First-principles data

HSEsol gives ICl (P21/c, monoclinic) a calculated least direct gap of 2.98 eV.

vdW-DF-cx predicts that ferroelectric Sn2P2S6 has a calculated least direct gap of 1.77 eV.

PBE+D3 predicts that B6O (R-3m) has a calculated least direct gap of 1.93 eV.

HSEsol gives c-Zr3N4 a calculated least direct gap of 1.54 eV. When Zr3N4 (I-43d) is measured, the band gap is 1.6 eV (cubic Th3P4 type, direct; spectroscopy combined with theory, soft X-ray spectroscopy).

optB88-vdW predicts that 1T-ZrSe2 (P-3m1, trigonal) has a calculated least direct gap of 1.05 eV. As measured, ZrSe2 (P-3m1) has a smallest direct gap of 1.61 eV.

HSEsol predicts that antifluorite K2Te has a calculated least direct gap of 2.99 eV.

r2SCAN predicts that B3 AlAs has a calculated least direct gap of 2.62 eV. Experiment gives it a smallest direct gap of 3.03 eV (zincblende, 300 K, excitonic gap, photoluminescence).

HSEsol predicts that scheelite-type KIO4 has a calculated least direct gap of 4.54 eV.

G₀W₀@PBE gives CsCl-type CsI (Pm-3m) (on the r2SCAN+rVV10 structure) a calculated least direct gap of 6.09 eV. Measurements on it find a band gap of 6.2 eV.

MS2 predicts that mullite-type BiMn2O5 has a calculated least direct gap of 1.24 eV. In the lab, it shows a band gap of 1.2 eV (approximate value).

AM05 gives K2Mg(CO3)2 (R-3m, rhombohedral) a calculated least direct gap of 4.10 eV.

HSE06, corrected for spin-orbit coupling gives AuSe (C2/m, monoclinic) a calculated least direct gap of 1.95 eV.

evGW0 predicts that rhombohedral CsGeCl3 (R3m, rhombohedral) (geometry optimized at the r²SCAN+rVV10 level) has a calculated least direct gap of 3.57 eV.

PBE0 predicts that NbI5 (P-1) has a calculated least direct gap of 2.47 eV.

r2SCAN0 predicts that jalpaite (Ag3CuS2) has a calculated least direct gap of 1.92 eV. As measured, Ag3CuS2 (I41/amd) has a band gap of 1.05 eV (jalpaite, 298 K, direct).

HSE06, corrected for spin-orbit coupling gives huanzalaite (MgWO4) a calculated least direct gap of 5.03 eV. As measured, it has a band gap of 4.06 eV (wolframite, direct, optical absorption).

B3LYP gives trigonal SbI3 (remark: it relaxed far from the starting structure) a calculated least direct gap of 3.79 eV. Experiment gives it a band gap of 2.3 eV.

r2SCAN predicts that CsLu7S11 (Cmce) has a calculated least direct gap of 2.34 eV.

DD-r2SCANH with spin-orbit coupling predicts that Tl2SnS3 (C2/m, monoclinic) (geometry optimized at the r²SCAN+rVV10 level) has a calculated least direct gap of 1.72 eV. Measurements on it find a band gap of 1.44 eV (monoclinic).

LC-ωPBE gives CsCeCdSe3 (Cmcm, orthorhombic) (geometry optimized at the r²SCAN+rVV10 level) a calculated least direct gap of 7.78 eV. When it is measured, the band gap is 2.4 eV (orthorhombic).

PBEsol predicts that Li2In2SiSe6 (Cc) has a calculated least direct gap of 1.45 eV. In experiments on it, the band gap is 2.54 eV (powder).

SCAN gives LiSrBO3 (P21/c, monoclinic) a calculated least direct gap of 5.30 eV.

PBE0 gives CaZn2P2 (P-3m1) (on the r2SCAN structure) a calculated least direct gap of 2.57 eV.

PBE+D3 gives titanite (CaTiSiO5) (C2/c, monoclinic) a calculated least direct gap of 3.15 eV.

LC-ωPBE predicts that CsCdAuS2 (Cmme, orthorhombic) (geometry optimized at the r²SCAN+rVV10 level) has a calculated least direct gap of 7.72 eV.

vdW-DF3-opt2 predicts that CsErZnSe3 (Cmcm) (remark: 4f levels left out) has a calculated least direct gap of 2.06 eV. When CsErZnSe3 (Cmcm) is measured, the optical gap is 2.56 eV (for the face normal to the 10.9 Å axis, at an unstated temperature, by optical absorption, on a single crystal).

B3LYP predicts that CsSbS2 (P21/c, monoclinic) (geometry optimized at the r²SCAN+rVV10 level) has a calculated least direct gap of 3.22 eV.

B3LYP predicts that olivine Tm2ZnS4 (remark: 4f levels left out) has a calculated least direct gap of 3.81 eV. As measured, it has a band gap of 3.6 eV (olivine type).

HSE06+D3 predicts that defect chalcopyrite HgGa2Se4 (I-4) has a calculated least direct gap of 1.97 eV. In the lab, it shows a smallest direct gap of 1.95 eV (thiogallate, 300 K, optical).

HSEsol gives orthorhombic GdAlO3 a calculated least direct gap of 6.87 eV. Experimentally, it has an optical gap of 7.08 eV (host exciton energy).

CAM-B3LYP predicts that ferroelectric LiTaO3 (R3c) (on the r2SCAN structure) has a calculated least direct gap of 8.59 eV. When LiTaO3 (R3c) is measured, the smallest direct gap is 4.9 eV (298 K).

r2SCAN gives mullite-type PbAlO(BO3) a calculated least direct gap of 3.50 eV.